First-principles data

* enargite-type Cu₃SbS₄: DFT-r2SCAN ΔHf -0.30 eV/atom; vs expt.: Cu3SbS4 (I-42m): formation enthalpy -248 kJ/mol (powder, 298 K, EMF)